DFT results

PET-OMat-S (machine-learned potential) predicts that CaBa2NAs (P4/mmm) has a lowest optical phonon at the zone centre (negative if imaginary) of -52.57 cm⁻¹.
DFT-r2SCAN gives Ni5Co3Mn2 (P4/mmm) a density of states within about 0.2 eV of the Fermi level of 0.662 states/eV per atom, a spin polarisation near the Fermi level of -52.39 % and a largest spin moment on one atom of 3.445 μB.
PBEsol+DMFT gives CuCo3MoTa (R3m) a largest instantaneous moment of a d shell of 1.832 μB.
DFT-r2SCAN predicts that CsNa2TaSe4 (I-42m) has an elastic constant C33 of 24.73 GPa, an elastic constant C44 of 5.65 GPa, a Poisson's ratio (Hill average) of 0.329, a longitudinal speed of sound in a polycrystal of 2.657 km/s, a transverse speed of sound in a polycrystal of 1.341 km/s and an elastic Debye temperature of 139.1 K.
HSE06+D3 predicts that C8H6N2O2S4 (P-1) (at 3 GPa) has a mean electron effective mass of 0.71 m_e.
DFT-PBEsol predicts that Bi2O2Se (bismuth oxyselenide) (I4/mmm) (+1.5% uniaxial strain along [100]) (remark: doubtful: the gap is so narrow that the bands may be inverted) has a hole mass (harmonic mean over directions) of 0.463 m_e. When unstrained Bi2O2Se (I4/mmm) is measured, the hole mass is 0.3 m_e (single crystal, transverse, ARPES).
DFT-r2SCAN predicts that RhSbS (Pmn2_1) (+0.75% uniaxial strain along [100]) has a volume of 19.3 Å³/atom.
DFT-HSE06 predicts that WC (tungsten monocarbide) (P2_13) has a computed band gap of 0.00 eV. Experiment gives WC (P-6m2) a band gap of 0 eV (a metal, no gap).
DFT-PBEsol gives Al5Re3 (Cmmm) a density of 10.06 g/cm³, a mean distance to the nearest neighbour of 2.644 Å, a lattice constant a of 7.470 Å, a lattice constant b of 7.772 Å, a lattice constant c of 3.943 Å and a mean distance from the Re site to its 12 nearest neighbours of 2.735 Å.
r2SCANh predicts that La2CF2 (R-3m) has a computed band gap of 1.54 eV.
rev-vdW-DF2+SOC gives HoSCl (Pmmn) (at 8 GPa) a largest spin moment on one atom of 3.628 μB and a largest orbital moment on one atom, in size of 3.034 μB.
DFT-PBEsol gives AgTaO3 (C2/m) (at 6 GPa) a computed smallest direct gap of 1.894 eV.